In2GeS4 (space group C2/m) | r2SCAN | atomic volume: 22 A^3/atom
Ti2TcNi (space group Fm-3m) | r2SCAN | atomic volume: 14 A^3/atom
FeSiB (space group Cmcm), no spin | r2SCAN | atomic volume: 9 A^3/atom
SrMn2P2 (space group I4/mmm) | r2SCAN | atomic volume: 20 A^3/atom
Os2AuBe3 (space group P4/mmm) | r2SCAN | atomic volume: 12 A^3/atom
LiMnVF6 (space group P321) | r²SCAN+U | atomic volume: 12 A^3/atom [experiment: volume = 11.32 Å³/atom (293 K, diffraction)]
ZrMoSi (space group Pnma) | r2SCAN | atomic volume: 17 A^3/atom
Sc2SiO5 (space group C2/c) | r2SCAN | atomic volume: 12 A^3/atom
Sr6CdHf(BO3)6 (space group R-3) | r2SCAN | atomic volume: 13 A^3/atom
MgZnSe2 (space group Pmn21) | HSE06 | atomic volume: 25 A^3/atom
Ti3Co4Zn (space group R-3m) | r2SCAN | atomic volume: 13 A^3/atom
Mg3Ti2O7 (space group Cmc21) | r2SCAN | atomic volume: 10 A^3/atom
ordered GaSe0.75S0.25 (space group P63mc) | r²SCAN+rVV10 | atomic volume: 24 A^3/atom
CaMg2P2 (space group P-3m1) | r²SCAN+rVV10 | atomic volume: 21 A^3/atom
Cu3SiTe4 (space group I-42m) | r2SCAN | atomic volume: 26 A^3/atom
Ca2NiSi (space group R3m) | r2SCAN | atomic volume: 26 A^3/atom
Chevrel-phase NaMo6Se8 | r2SCAN | atomic volume: 21 A^3/atom [experiment: volume = 20.66 Å³/atom (300 K, diffraction)]
CaZnOSe (space group P63mc) | r2SCAN | atomic volume: 19 A^3/atom
CoAs2O6 (space group P-31m) | r2SCAN | atomic volume: 10 A^3/atom
ordered Mg0.25Hg0.75S (space group P-43m) | r²SCAN+rVV10 | atomic volume: 25 A^3/atom
ScZr3O (space group Pm-3m) | r2SCAN | atomic volume: 19 A^3/atom
Cu2MnTe3 (space group P21/m) | r2SCAN | atomic volume: 25 A^3/atom
BiGeTe3 (space group R-3) | r²SCAN+rVV10 | atomic volume: 34 A^3/atom
V6CoNi (space group Pm-3) | r2SCAN | atomic volume: 12 A^3/atom